Simulation summary

Task: estimate the r2SCAN result for a neutral Clᵢ center in cubic Ca₃AsCl₃ (space group Pm-3m) (28-atom supercell, elemental reference states).
Answer: ΔE_f -0.45 eV

Q: What does EAM (force field) give for W3Au (space group Fm-3m)?
A: The volume is 17.0 Å³ per atom.

Task: estimate the PBEsol result for a tetragonal zirconia(100) slab (film 9.0 angstroms in thickness).
Answer: ionization potential 5.16 eV

Task: estimate the PBE result for chernovite-(Y) (yttrium arsenate).
Answer: theoretical band gap 3.94 eV

Task: estimate the revPBE result for a (010) film of Ga2AlP3 (about 12 Å thick ({110} on the underlying cubic axes)).
Answer: ionization potential 5.44 eV

Task: estimate the LDA result for a sheet of tetradymite-type Sb2SeTe2 (space group R-3m) (2 layers).
Answer: electron affinity (EA) 4.68 eV

Q: What does PBE give for a neutral Co_Fe center in hexagonal MoFeCo₂P₂ (space group P-62m) (36-atom supercell, elemental reference states)?
A: The ΔE_f is 0.10 eV.

Q: What does r2SCAN+D3(BJ) give for the (110) surface of IrO2 (space group P42/mnm) (9.5 Å film)?
A: The density of states N(E) averaged over approximately E_F ± 0.2 eV is 0.591 states/eV per atom.

Task: estimate the PBEsol result for Ti substituting for Cr in CrFeO3 (space group R32) (1 in 8).
Answer: ΔE_sub -3.11 eV

Task: estimate the PBEsol result for a hexagonal lanthanum scandate(10-10) slab (space group P6₃/mmc) (film 9.7 angstroms in thickness).
Answer: theoretical band gap 2.99 eV
When bulk LaScO3 (Pnma) is measured, the band gap is 6.0 eV (onset of optical conductivity).

Task: estimate the r2SCAN+D3(BJ) result for a sheet of Sb4SSeTe4 (space group C2/m) (2 layers).
Answer: ionization potential 4.82 eV

Q: What does PBE give for a two-dimensional crystal of Sn₂Ge₂H (F-terminated in place of the outermost H) (remark: doubtful)?
A: The work function is 7.33 eV.